GGA-PBE gives HfWVC3 [P3m1] a resistivity times mean free path, ρλ (along c) of 15.36 10⁻¹⁶ Ω m². LDA gives MgW [Cmmm] a density of states within about 0.2 eV of the Fermi level of 0.548 states/eV per atom and a mean Fermi velocity of 5.121 10⁵ m/s. GGA-PBE gives MgSn5O6 [Cm] (+2.4% axial strain in the [010] direction) (remark: doubtful) an electron effective mass of 0.46 m_e. GGA-PBE predicts that SrZnSn2O6 [P4/mmm] (remark: without LO-TO splitting) has a highest zone-center phonon of 804 cm-1. PBE+D3(BJ) predicts that 3R-MoSSe [R3m] (under biaxial strain of +1% in the (0001) plane) has a hole mass (harmonic mean over directions) of 0.715 m_e, an energy relative to the unstrained cell of 2.619 meV/atom and a mean in-plane stress, positive in tension of 2.401 GPa. GGA-PBEsol gives RbPb2I5 [I4/mcm] (remark: doubtful) an electron effective mass of 0.37 m_e. PET-OMat-S (machine-learned potential) predicts that In2Ga3AlP6 [Cm] (remark: without LO-TO splitting) has a highest zone-center phonon of 418 cm-1. GGA-PBEsol predicts that Pt2Pd2GeSi3 [Pm] (-2.4% biaxial strain in the (001) plane, other dimensions held) has a density of states within about 0.2 eV of the Fermi level of 0.269 states/eV per atom, an energy relative to the unstrained cell of 22.24 meV/atom and a mean in-plane stress, positive in tension of -10.44 GPa. PET-OMat-S (machine-learned potential) predicts that GeSiN2O [Cm] (-3% uniaxial strain along [100]) has a volume of 12.8 Å³/atom. PET-OMat-S (machine-learned potential) gives YScB2N4 [P2/m] a volume of 10.2 Å³/atom. rev-vdW-DF2 gives zinc-blende GaAs a volume of 23.3 Å³/atom. As measured, it has a volume of 22.59 Å³/atom (diffraction). MACE-MPA-0 (machine-learned potential) gives KLiNb2O6 [R3] a lowest optical phonon at the zone centre (negative if imaginary) of 46.45 cm⁻¹. rVV10 predicts that PbMgS2 [P-6m2] (remark: doubtful) has a density of states within about 0.2 eV of the Fermi level of 0.240 states/eV per atom. vdW-DF-C09 predicts that NaLaFeTaO6 [F-43m] (remark: doubtful: it includes the strain energy of another functional's geometry) has a formation energy of -2.71 eV/atom. MACE-MPA-0+D3(BJ) (machine-learned potential) predicts that CuPbF6 [P-1] (+2.25% shear strain between [001] and [100]) has an energy relative to the unstrained cell of 0.991 meV/atom and a shear stress of 0.977 GPa. r²SCAN predicts that YBi2O4Cl [P4/mmm] (under biaxial strain of +0.75% in the (110) plane) has a computed band gap of 1.84 eV. Measurements on YBi2O4Cl (P4/mmm) find an optical gap of 2.5 eV (from a Tauc plot that assumes an indirect gap, at an unstated temperature, by diffuse reflectance, on a powder). GGA-PBE gives hexagonal CsCdBr3 (+2% axial strain in the [11-20] direction) a volume of 37.7 Å³/atom. As measured, unstrained CsCdBr3 (P63mc) has a volume of 34.87 Å³/atom (293 K, diffraction). GGA-PBE gives Li9Ge4 [P63/mmc] a lattice constant a of 4.475 Å, a lattice constant c of 23.80 Å, a density of 2.840 g/cm³, a mean distance to the nearest neighbour of 2.604 Å, a shortest distance from Ge to its first shell of neighbours of 2.415 Å and a longest distance from Ge to its first shell of neighbours of 3.169 Å. As measured, Li9Ge4 (Cmcm) has a density of 2.62 g/cm³ (directly measured, not X-ray density). PET-OMAD-S (machine-learned potential) gives TiHfCN [P4/mmm] (+0.8% uniaxial strain along [001]) a lowest optical phonon at the zone centre (negative if imaginary) of 217.8 cm⁻¹. r²SCAN gives InGa3Al2As6 [P3m1] (+1% biaxial strain in the (11-20) plane, other dimensions held) a computed band gap of 0.62 eV. PBE+D3(BJ) predicts that c-BP (ε = -1.5% along [111], all other strain components zero) (remark: without LO-TO splitting) has a highest zone-center phonon of 844 cm-1. Experimentally, unstrained BP (zinc blende, F-43m) has a highest zone-centre phonon of 794 cm⁻¹ (300 K, Raman scattering). GW (G₀W₀@PBE) predicts that monoclinic ZrO2 [P21/c] has a computed band gap of 5.15 eV. In the lab, ZrO2 (P21/c) shows a band gap of 5.5 eV. r²SCAN predicts that Sc2TaVO8 [I-4] ((001) biaxial strain, ε∥ = -3%, ε⊥ = 0) has a mean distance to the nearest neighbour of 1.845 Å, a shortest distance from O to its first shell of neighbours of 1.715 Å and a longest distance from O to its first shell of neighbours of 2.183 Å. SevenNet-0 (machine-learned potential) predicts that Ni3Sn3Bi [Cm] has a lowest optical phonon at the zone centre (negative if imaginary) of 60.90 cm⁻¹. rev-vdW-DF2+U predicts that ZnSiO3 [Imm2] has a computed smallest direct gap of 2.887 eV. PW91 predicts that CaGaAl2As [P3m1] (ε = -3% along [0001], all other strain components zero) has a density of states within about 0.2 eV of the Fermi level of 0.216 states/eV per atom, an energy relative to the unstrained cell of 5.786 meV/atom and a uniaxial stress, positive in tension of -2.682 GPa. GGA-PBE predicts that HfTiI8 [P2] has a computed band gap of 0.99 eV. RPBE gives BaSrZr2O6 [P4/mmm] (under biaxial strain of +2% in the (001) plane) a computed smallest direct gap of 3.444 eV. GGA-PBEsol gives FeCo7 [P-6m2] (under biaxial strain of +0.8% in the (0001) plane) (remark: doubtful) an energy relative to the unstrained cell of 2.048 meV/atom. r²SCAN predicts that Ba2MnGe2O8 [P4bm] has a magnetic moment of 0.23 μB/atom. PET-OMAD-S (machine-learned potential) gives MoSTe [R3m] (remark: doubtful: it includes the strain energy of another functional's geometry) a formation energy of -0.57 eV/atom. GGA-PBE gives hcp Au [P63/mmc] a lattice constant a of 2.921 Å, a lattice constant c of 4.873 Å, a density of 18.16 g/cm³, a mean distance to the nearest neighbour of 2.921 Å, a shortest distance from Au to its first shell of neighbours of 2.921 Å and a longest distance from Au to its first shell of neighbours of 2.963 Å. In experiments on Au (P63/mmc), a = 2.9, c = 4.88 Å (diffraction). In experiments on Au (native gold, Fm-3m), the density is 19.3 g/cm³.